[MACE-MPA-0 (machine-learned potential)] Nb2Pd3 [Immm]: mean atomic volume = 16.1 Å³/atom
[HSE06 hybrid DFT] Ga4P2AsSb [I-4], on the lattice of Al4P2AsSb: calculated smallest direct gap = 1.441 eV
[r2SCAN meta-GGA] CuAuSb [F-43m], on the lattice of AuSnSb: lowest zone-centre optic mode frequency (negative when imaginary) = -65.98 1/cm
[DFT (PBEsol)] TiMo5RuAg [Pmm2]: compression modulus = 243 GPa
[DFT-LDA] RuCu3 [Pm-3m]: mean atomic volume = 11.6 Å³/atom
[DFT (PBEsol)] TlYGeCl6 [P312] (remark: without LO-TO splitting): highest optical phonon frequency at Γ = 254 1/cm
[HSE06 hybrid DFT] α-SnS, -2.25% uniaxial strain along [010]: mean atomic volume = 25.4 Å³/atom; vs lab value: unstrained SnS (Pnma): volume = 24.54 Å³/atom (diffraction)
[r2SCAN meta-GGA] Al3Ru2Mg [P4/mmm]: cell parameter a = 3.074 Å, cell parameter along the c axis = 9.347 Å, volumetric mass density = 5.781 g/cm3, average nearest-neighbor distance ⟨dNN⟩ = 2.595 Å
[MACE-MPA-0 (machine-learned potential)] AgZrGe2 [P4/nmm]: mean atomic volume = 18.2 Å³/atom
[HSE06 hybrid DFT] ScLaS2 [R-3m] (remark: without LO-TO splitting): highest optical phonon frequency at Γ = 297 1/cm
[DFT-LDA] PbSnCl4 [P-1]: hole conductivity effective mass (directional harmonic mean) = 2.143 m0
[vdW-DF-cx] InAuLaCa [F-43m]: density of states N(E) averaged over approximately EF ± 0.2 eV = 0.623 states/eV per atom, avg. Fermi velocity vF = 4.934 10⁵ m/s, G_VRH = 19.99 GPa, VRH Young's modulus = 53.70 GPa, elastic stiffness c11 = 71.77 GPa, elastic stiffness c12 = 49.53 GPa
[DSH] cubic BAs [F-43m], at 6 GPa: calculated smallest direct gap = 4.277 eV; vs lab value: BAs (zinc blende, F-43m) at ambient pressure: smallest direct gap = 4.12 eV (300 K, spectroscopic ellipsometry)
[r2SCAN meta-GGA] Zn2CdMg5O8 [P4/mmm], at 10 GPa: mean atomic volume = 9.5 Å³/atom
[HSEsol+SOC] VMoCr2N4 [P3m1]: density of states N(E) averaged over approximately EF ± 0.2 eV = 0.318 states/eV per atom
[rev-vdW-DF2] GaInS2 [Cm]: lowest zone-centre optic mode frequency (negative when imaginary) = 77.96 1/cm
[DFT (PBEsol)] TaNbCo6Al4 [I4/mmm] (remark: without LO-TO splitting): highest optical phonon frequency at Γ = 405 1/cm
[MACE-MPA-0+D3(BJ) (machine-learned potential)] wurtz-stannite AgCd2GaSe4 [Pmn21]: mean atomic volume = 26.8 Å³/atom
[PET-OMat-S (machine-learned potential)] Al4As3Sb [P3m1]: E_f = -0.37 eV/atom
[BEEF-vdW] AlInSc2N4 [C2/m] (remark: without LO-TO splitting): highest optical phonon frequency at Γ = 638 1/cm
[r2SCAN meta-GGA] BeMg3SeTe3 [P3m1]: calculated energy band gap = 2.45 eV
[PET-OMat-S (machine-learned potential)] ZnRuLa4 [Cmmm]: lowest zone-centre optic mode frequency (negative when imaginary) = -26.31 1/cm
[DFT (PBEsol)] Sc2HgSe4 [P-42m]: lowest zone-centre optic mode frequency (negative when imaginary) = 21.26 1/cm
[DFT (PBEsol)] AlPOTe2Se [P1]: vL (polycrystal) = 2.716 km/s, polycrystalline shear wave velocity = 1.570 km/s, θD^el = 174.6 K
[MACE-MPA-0 (machine-learned potential)] CuCdOS [P4/nmm]: elastic stiffness c44 = 7.69 GPa, Poisson's ratio (Voigt–Reuss–Hill average) = 0.322
[LAK] Mo3W [Immm]: density of states N(E) averaged over approximately EF ± 0.2 eV = 0.488 states/eV per atom, avg. Fermi velocity vF = 7.214 10⁵ m/s
[TM] GaKH2 [Cmcm]: E_f = -0.25 eV/atom
[r2SCAN meta-GGA] SrBaRbO6Cl [R3m] (remark: without LO-TO splitting): highest optical phonon frequency at Γ = 688 1/cm
[rev-vdW-DF2] TiPtS2Se2 [P-3m1]: mean atomic volume = 20.5 Å³/atom
[PBEsol+D3(BJ)-ATM] SnIn [P4/mmm]: calculated energy band gap = 0.00 eV; vs lab value: SnIn (phase not stated): band gap = 0 eV (a metal, no gap)
[HSE06 hybrid DFT] AlGa2IrSc3Ge2 [Amm2]: calculated energy band gap = 0.00 eV
[DFT (PBEsol)] Zn3CdS2Se2 [Cmm2]: mean atomic volume = 22.1 Å³/atom